{"formula": "Al2CTe", "sg": "Pna21", "xc": "r2SCAN", "atomic volume [A^3/atom]": 19}
{"formula": "Y7BeIn8Te16", "sg": "#5", "xc": "r2SCAN", "ΔH_f [eV/atom]": -1.0}
{"formula": "calcite CaCO3", "sg": "R-3c", "xc": "an estimate of Ce³⁺'s light (r2SCAN+U ΔSCF and a learned potential's force constants, scaled to measurement)", "estimated photon energy of 5d → 4f emission from trivalent cerium [eV]": 3.58}
{"formula": "TbPdIn", "sg": "#189", "case": "(11-21) surface", "xc": "the study of adsorption in HSE06+D4 (starting from r2SCAN's structures)", "remark": "on one of two sides that nearly tie", "adsorption energy of hydrogen from HSE06 with the D4 dispersion correction [eV]": -0.73, "adsorption energy of sulfur from HSE06 with the D4 dispersion correction [eV]": -2.73, "difference in adsorption energies ΔE_ads(H) − ΔE_ads(S) from D4-corrected HSE06 [eV]": 2.00}
{"formula": "Dy2OS2", "sg": "Pnma", "xc": "r2SCAN", "crystal density [g/cm^3]": 6.77, "decomposition energy (negative if stable) [meV atom⁻¹]": 12}
{"formula": "Ta4AlC3", "sg": "P63/mmc", "expt.": "shear modulus = 132 GPa, Young's modulus = 324 GPa", "xc": "PBEsol", "shear elastic modulus [GPa]": 159, "elastic modulus [GPa]": 394}
{"formula": "Ho2InSe", "sg": "#129", "case": "(001) surface", "xc": "r2SCAN", "remark": "perhaps lowered by a distortion", "γ_surf [J/m²]": 0.6}
{"formula": "ScNi6Ge4", "sg": "R-3m", "case": "(01-12) surface", "xc": "r2SCAN", "work function [eV]": 4.3}